{"compound": "In2GeTe", "space_group": "I-42d", "method": "evGW0", "theoretical band gap [eV]": 0.5}
{"compound": "Mo31SiS64", "space_group": "P-6m2", "method": "r2SCAN+rVV10", "theoretical band gap [eV]": 0.1}
{"compound": "Cs3ScV2O8", "space_group": "P-3m1", "method": "hybrid DFT (HSE06)", "theoretical band gap [eV]": 4.7}
{"compound": "In2Na2GeSe6", "space_group": "Cc", "measured": "band gap 2.47 eV (powder, UV-vis-NIR diffuse reflectance)", "method": "hybrid DFT (HSE06)", "theoretical band gap [eV]": 2.4}
{"compound": "InZn3CuS5", "space_group": "P1", "method": "hybrid DFT (HSE06)", "theoretical band gap [eV]": 2.2}
{"compound": "InLuO3", "space_group": "P63cm", "method": "an optimally tuned hybrid with spin-orbit coupling", "theoretical band gap [eV]": 4.1}
{"compound": "cristobalite-type BAsO4", "method": "hybrid DFT (HSE06)", "theoretical band gap [eV]": 6.8}
{"compound": "γ-In2Se3", "measured": "band gap 1.81 eV (γ)", "method": "G0W0 with spin-orbit coupling", "theoretical band gap [eV]": 2.2}
{"compound": "GaBiO3", "space_group": "R3c", "method": "G0W0 with spin-orbit coupling", "theoretical band gap [eV]": 4.0}
{"compound": "Sr2PoTe", "space_group": "P4/nmm", "method": "DD-r2SCANH with spin-orbit coupling", "theoretical band gap [eV]": 2.1}
{"compound": "Cd2Rb2O3", "space_group": "P21/c", "method": "hybrid DFT (HSE06)", "theoretical band gap [eV]": 1.9}
{"compound": "PdBa2O3", "space_group": "Immm", "method": "G0W0 with spin-orbit coupling", "theoretical band gap [eV]": 1.8}